r2SCAN+rVV10 predicts that HfMn2Ni9 in P4/mmm (-0.75% [100] uniaxial strain) has a DOS within ~0.4 eV of EF of 0.592 states/eV per atom, a spin polarisation near the Fermi level of -25.35 % and a largest local spin magnetic moment μ_spin of 3.695 μB.

LDA predicts that Mg2Sc2Co in I4/mmm (at a pressure of 8 GPa) has a mean atomic volume of 17 Å³ per atom.

rev-vdW-DF2 predicts that BiSF in P63mc has a mean atomic volume of 22 Å³ per atom.

HSE03 gives TiWNiAl5 in P2 a DOS within ~0.2 eV of EF of 0.427 states/eV per atom.

BEEF-vdW predicts that InSbS4 in P-1 (remark: doubtful: it includes the strain energy of another functional's geometry) has a ΔEf of -0.3 eV/atom.

r2SCANh gives In3GaAl2As6 in Cm a calculated minimum direct band gap of 1.287 eV and a median photon energy hν for optical transitions of 4.667 eV.

PBEsol predicts that Pt3Pd4 in R3 has a mean atomic volume of 15 Å³ per atom.

r²SCAN predicts that CuBeSe2 in I-42d (-1% uniaxial strain along [110]) has a DOS within ~0.2 eV of EF of 0.678 states/eV per atom, a strain energy of 0.504 meV per atom and a uniaxial stress (tension positive) of -0.681 GPa.

PBEsol predicts that Mn4GaC2As in P-6m2 (at a pressure of 4.5 GPa) has a reflectance at 589 nm of 51.24 %, a refractive index at 589 nm of 3.663, a refractive index at 193 nm of 1.546 and an Im(ñ) at 193 nm of 2.821.

PBEsol predicts that tungsten(VI) oxide (WO3) in P-421m ((110) biaxial strain, ε = +1.5%) has a strain energy of 4.458 meV per atom and a mean in-plane stress σ∥ (positive = tensile) of 3.575 GPa.

rev-vdW-DF2 predicts that HfSSe in P63mc has a C13 of 8.82 GPa, a C33 of 37.69 GPa, a C44 of 7.59 GPa and a Poisson's ratio (Hill) of 0.243.

AM05 predicts that WNi2Zn3 in P4/mmm has a calculated band gap Eg of 0.0 eV.

MACE-MPA-0 (machine-learned potential) predicts that Ba2CuFeO3S in P4/nmm ((100) in-plane biaxial strain of -3.6%, no out-of-plane cell relaxation) has a strain energy of 29.34 meV per atom and a mean in-plane stress σ∥ (positive = tensile) of -8.535 GPa.

LDA gives Ti2CrIr2NiAl2 in P-4m2 (on the lattice of Ti2CrIr2NiGa2) a net spin moment of 0.1 μB per atom.

optB88-vdW gives AuPd3 in Cmmm a DOS within ~0.2 eV of EF of 1.527 states/eV per atom and a mean Fermi velocity ⟨vF⟩ of 2.574 10⁵ m/s.

r²SCAN predicts that Y2ZrIr3 in P4/mmm (+1% biaxial strain in the (001) plane) has a lattice strain Δd/d0 of the (001) planes of -0.795 %.

LDA (VWN) predicts that TaRuCoGa in F-43m has a DOS within ~0.2 eV of EF of 0.710 states/eV per atom, a mean Fermi velocity ⟨vF⟩ of 2.536 10⁵ m/s, a spin polarisation near the Fermi level of 23.00 % and a largest local spin magnetic moment μ_spin of 0.580 μB.

rVV10 predicts that C7H6ClNO4S in P-1 (-0.5% [001] uniaxial strain) (remark: doubtful: the cell may not be fully relaxed) has an a-axis lattice constant of 6.968 Å, a b lattice parameter of 8.111 Å, a theoretical density of 1.814 g/cc and a ⟨ε⊥⟩ of 0.162 %. Experimentally, C7H6ClNO4S (P-1) has a = 6.975, b = 8.231, c = 8.789 Å (298 K, on the paper's own axes).

SevenNet-0 (machine-learned potential) gives USbBi in P4/nmm ((100) in-plane biaxial strain of +3.6%, no out-of-plane cell relaxation) a strain energy of 28.52 meV per atom and a mean in-plane stress σ∥ (positive = tensile) of 4.068 GPa.

PBEsol gives O'3-sodium nickel oxide in C2/m ((001) biaxial strain, ε = +0.75%) a DOS within ~0.2 eV of EF of 0.247 states/eV per atom, a mean Fermi velocity ⟨vF⟩ of 1.360 10⁵ m/s, a spin polarisation near the Fermi level of 85.31 %, a largest local spin magnetic moment μ_spin of 0.701 μB, a strain energy of 0.843 meV per atom and a mean in-plane stress σ∥ (positive = tensile) of 2.115 GPa. In experiments on unstrained NaNiO2 (monoclinic Jahn-Teller distorted layered structure, C2/m), the ordered moment is 1 μB (powder, for Ni, neutron diffraction).

r²SCAN gives Mn2C in I4/mcm (at the lattice parameters of Mn2B) an average nearest-neighbour interatomic distance of 2.093 Å and a mean distance between the carbon site and the 10 closest atoms of 2.104 Å.

AM05 predicts that CsLi2I3 in P-4m2 has a ΔEf of -1.5 eV/atom.

WC predicts that Sc2IrCo in P4/mmm has a net spin moment of 0.1 μB per atom.

r²SCAN gives NbVIr10 in C2/m a bulk modulus B0 of 348 GPa.

r2SCAN0+SOC gives MgBi2O4 in C2/m (at a pressure of 4.5 GPa) a calculated minimum direct band gap of 4.305 eV.

HSE06+D3 predicts that PdN2F14 in I4/m ((001) biaxial strain, ε = +1.5%) has a calculated minimum direct band gap of 4.747 eV, a strain energy of -0.017 meV per atom and a mean in-plane stress σ∥ (positive = tensile) of 0.328 GPa.

LDA predicts that GeSe in I4/mmm has a reflectance at 589 nm of 67.68 %, a refractive index at 589 nm of 3.971, an Im(ñ) at 589 nm of 4.944, a refractive index at 193 nm of 1.270 and an Im(ñ) at 193 nm of 1.153. Measurements on GeSe (Pnma) find a refractive index of 4.25 (at 589 nm).

HSE06 predicts that VBSe in R-3m has a calculated band gap Eg of 0.0 eV.

LAK gives Sc4Ru2NiGa in R-3m a DOS within ~0.2 eV of EF of 0.391 states/eV per atom.

vdW-DF-cx gives Ir4Ag3 in I4/mmm (remark: doubtful: it includes the strain energy of another functional's geometry) a ΔEf of 0.2 eV/atom.

SCC-DFTB+LJ (tight binding) gives C20H8S2 in P21/c (at a pressure of 4.5 GPa) an electron band mass of 5.06 mₑ.

PBEsol+D3(BJ) predicts that CsS3Cl in R3m has a calculated band gap Eg of 1.7 eV.